Simulation summary

Task: estimate the LDA result for trigonal AsGa2N (P3m1).
Answer: density of states within about 0.2 eV of the Fermi energy 0.120 states/eV per atom

Q: What does PBEsol give for GaBPAs (P3m1) (-0.8% biaxial strain in the (0001) plane)?
A: The density of states within about 0.2 eV of the Fermi energy is 0.131 states/eV per atom, the E(ε) − E(0) is 1.400 meV/atom and the direction-averaged in-plane stress σip (positive for tension) is -1.668 GPa.

When unstrained VFe (Pm-3m) is measured, the shear modulus is 65.6 GPa (ultrasonic pulse-echo).
Task: estimate the PBEsol result for VFe (Pm-3m) (on the lattice of VRu) (remark: doubtful).
Answer: density of states within about 0.2 eV of the Fermi energy 1.201 states/eV per atom, mean Fermi velocity ⟨vF⟩ 2.985 10⁵ m/s, spin polarisation in the vicinity of the Fermi level 50.07 %, G_Hill 56.09 GPa, E_Hill 140.0 GPa and elastic stiffness constant C11 168.8 GPa

Task: estimate the PBE result for Y2NiO4 (I4/mmm).
Answer: density of states within about 0.2 eV of the Fermi energy 0.338 states/eV per atom, spin polarisation in the vicinity of the Fermi level -55.46 % and highest spin moment of any atom 0.293 μ_B

Q: What does PBE+D3(BJ) give for cubic Ag2Te (F-43m) (under 2 GPa) (remark: doubtful: the average over energy may be far from the value at the Fermi level itself, and can even change the other way)?
A: The density of states within about 0.2 eV of the Fermi energy is 0.113 states/eV per atom.

Task: estimate the r²SCAN result for orthorhombic Pd3Ti2 (Cmcm) (under +2.4% shear between [010] and [001]).
Answer: density of states within about 0.2 eV of the Fermi energy 0.677 states/eV per atom

Task: estimate the PBE result for WC-type NNb (under biaxial strain of -3% in the (0001) plane).
Answer: density of states within about 0.2 eV of the Fermi energy 0.096 states/eV per atom, E(ε) − E(0) 48.40 meV/atom and direction-averaged in-plane stress σip (positive for tension) -24.43 GPa

Q: What does LDA give for monoclinic ordered W0.75Mo0.25 (P2/m) (uniaxial [100] strain of -0.75%)?
A: The density of states within about 0.2 eV of the Fermi energy is 0.498 states/eV per atom and the uniaxial stress (+ tensile, − compressive) is -2.800 GPa.

Q: What does optB86b-vdW give for monoclinic Co2FeNi (P2/m) (at the lattice parameters of FeCo2Pd)?
A: The density of states within about 0.2 eV of the Fermi energy is 1.006 states/eV per atom, the mean Fermi velocity ⟨vF⟩ is 2.718 10⁵ m/s, the spin polarisation in the vicinity of the Fermi level is -67.58 % and the highest spin moment of any atom is 2.698 μ_B.

Task: estimate the LDA result for RhCo (P-6m2).
Answer: density of states within about 0.2 eV of the Fermi energy 1.519 states/eV per atom, mean Fermi velocity ⟨vF⟩ 2.931 10⁵ m/s, spin polarisation in the vicinity of the Fermi level 17.37 %, highest spin moment of any atom 1.555 μ_B and E − E(CuPt-type) -15.32 meV/atom

Q: What does PBE give for AgTe (Fm-3m)?
A: The density of states within about 0.2 eV of the Fermi energy is 0.550 states/eV per atom, the mean Fermi velocity ⟨vF⟩ is 9.053 10⁵ m/s and the total-energy difference E − E_Pnma is 34.58 meV/atom.

Task: estimate the r²SCAN result for cubic MgNbO3 (Pm-3m).
Answer: density of states within about 0.2 eV of the Fermi energy 0.282 states/eV per atom

Q: What does PBEsol give for trigonal CoIr (P-3m1)?
A: The density of states within about 0.2 eV of the Fermi energy is 1.032 states/eV per atom, the spin polarisation in the vicinity of the Fermi level is -9.60 % and the highest spin moment of any atom is 1.731 μ_B.

Q: What does PBEsol give for tetragonal Ca2Cd6GeSi (P4mm) (uniaxial [001] strain of -2.4%)?
A: The density of states within about 0.2 eV of the Fermi energy is 0.328 states/eV per atom and the uniaxial stress (+ tensile, − compressive) is -1.912 GPa.

Q: What does PBEsol give for trigonal PtSeTe (P3m1) (uniaxial [11-20] strain of -2.4%)?
A: The density of states within about 0.2 eV of the Fermi energy is 0.344 states/eV per atom, the E(ε) − E(0) is 4.843 meV/atom and the uniaxial stress (+ tensile, − compressive) is -2.854 GPa.

Q: What does PBE give for cubic BeCo2Ga (Fm-3m) (remark: doubtful)?
A: The density of states within about 0.2 eV of the Fermi energy is 0.437 states/eV per atom.